r²SCAN+rVV10 predicts that NiSc2RuTe2 (I-42d) has a maximum eigenvalue of the hole effective-mass tensor of 0.48 m_0, an energy separation to the next band at the valence band maximum of 0.11 eV, a smallest splitting between the lowest and next conduction bands near the conduction band minimum of 0.00 eV, a minimum splitting between the top two valence bands near the VBM of 0.04 eV and an n-type Nv*K* of 1.9. Experiment gives YAgSe2 (orthorhombic, AgErSe2 type, P212121) a density of 5.79 g/cm³ (X-ray density). DFT-r2SCAN predicts that YAgSe2 (R-3m) has a density ρ of 6.10 g/cm³ and a cohesive energy (E_coh) of 4.41 eV atom⁻¹. DFT-PBEsol predicts that rock-salt LaP (Fm-3m, cubic) has a PBEsol orientation-averaged coefficient of linear thermal expansion α at 300 K in the full quasiharmonic approximation of 9.1 10⁻⁶/K and a degree of compensation of positive thermal expansion by NTE modes at T = 300 K, calculated with PBEsol of 1 %. Measurements on AgI (P6mm) find a volume of 34.45 Å³/atom (diffraction). r²SCAN+rVV10 gives AgI-IV a volume per atom of 31.1 Å³ per atom. DFT-r2SCAN predicts that ordered K0.5Na0.5Cl (Imma, orthorhombic) (remark: without LO-TO splitting) has a top zone-centre optical mode of 203 1/cm. DFT-HSE06 predicts that AgCa2NaSb2 (P2_1/m, monoclinic) has a volume per atom of 27.1 Å³ per atom. r²SCAN+rVV10 predicts that GaZnSc (P6_3mc, hexagonal) has a density ρ of 5.80 g/cm³, an E_hull (compound itself excluded from the hull) of -52 meV atom⁻¹, a cohesive energy (E_coh) of 3.60 eV atom⁻¹ and a density of states at the Fermi level of 0.15 per eV per atom. When NbScO4 (P2/c) is measured, the band gap is 4.8 eV (monoclinic wolframite-type, powder, UV-vis diffuse reflectance). DFT-HSE06 gives wolframite-type NbScO4 (P2/c, monoclinic) a calculated E_gap of 5.13 eV. DFT-r2SCAN gives IrAgS2 (R3m, rhombohedral) a density ρ of 8.17 g/cm³ and a cohesive energy (E_coh) of 4.31 eV atom⁻¹. r²SCAN+rVV10 gives AgLiI2 (I-42d, tetragonal) a density ρ of 4.62 g/cm³, an E_hull (compound itself excluded from the hull) of 14 meV atom⁻¹ and a cohesive energy (E_coh) of 2.73 eV atom⁻¹. DFT-HSE06 gives Na2Pb2Te3 (R-3m) a calculated minimum direct band gap of 1.75 eV. DFT-r2SCAN gives Na2Ni3S4 (P1) a volume per atom of 17.8 Å³ per atom.